Computed values

Calculations on LaGaTiO5 [C2/c] with r²SCAN yield a volume of 13 Å3/atom. With r²SCAN, we obtain for monoclinic Ca3(SeO3)2Cl2 [#5] a volume of 17 Å3/atom. With r²SCAN, we obtain for monoclinic Na2Ba6Si4O15 [#14] a volume of 15 Å3/atom. With r2SCAN+rVV10, we obtain for Au3Sb2F18 [P21/c] a volume of 14 Å3/atom. Measurements on it find a volume of 14.48 Å³/atom (diffraction). Calculations on orthorhombic CaGa2S4 (calcium gallium sulfide) [#70] with r²SCAN yield a volume of 22 Å3/atom. Experiment gives CaGa2S4 (P21/c) a volume of 22.55 Å³/atom (270 K, diffraction). With r²SCAN, we obtain for orthorhombic Mg2RhZn [#63] a volume of 17 Å3/atom. Calculations on trigonal LaNpO2S [#156] with r²SCAN yield a volume of 19 Å3/atom. With r²SCAN, we obtain for orthorhombic SrRhIr [#74] a volume of 19 Å3/atom. With r²SCAN, we obtain for CaZr2Pt2 [I4/mmm] a volume of 23 Å3/atom. Calculations on monoclinic La4N2S3 [#12] with r2SCAN+rVV10 yield a volume of 25 Å3/atom. With r2SCAN+U, we obtain for cubic Co2Pt2O7 [#227] a volume of 10 Å3/atom. Calculations on LaGeBi [Cmcm] with r2SCAN+rVV10 yield a volume of 28 Å3/atom. Calculations on BaPd12Si6 [R-3m] with r²SCAN yield a volume of 16 Å3/atom. Calculations on triclinic C18H13BrN2O [#2] with r2SCAN+rVV10 yield a volume of 10 Å3/atom. With r2SCAN+rVV10, we obtain for triclinic C17H18N2S2 [#2] a volume of 10 Å3/atom. With r2SCAN+rVV10, we obtain for orthorhombic InSn2Te3 [#71] a volume of 31 Å3/atom. Calculations on Yb-124 (Ba2YbCu4O8) with r²SCAN yield a volume of 13 Å3/atom. With r²SCAN, we obtain for monoclinic Ca2Au7Sn2 [#12] a volume of 21 Å3/atom. With r2SCAN+rVV10, we obtain for monoclinic CsRuH2Cl8 [#12] a volume of 26 Å3/atom. Calculations on trigonal Yb3Co2H12 [#164] with r²SCAN yield a volume of 9 Å3/atom. Calculations on monoclinic LiTlDyCl5 [#15] with r2SCAN+rVV10 yield a volume of 28 Å3/atom. Calculations on monoclinic Sc6Sb3As2Se [#12] with r²SCAN yield a volume of 23 Å3/atom. With r²SCAN, we obtain for monoclinic Y4MgS7 [#8] a volume of 22 Å3/atom. With r²SCAN, we obtain for MnFeB [P-1] a volume of 9 Å3/atom.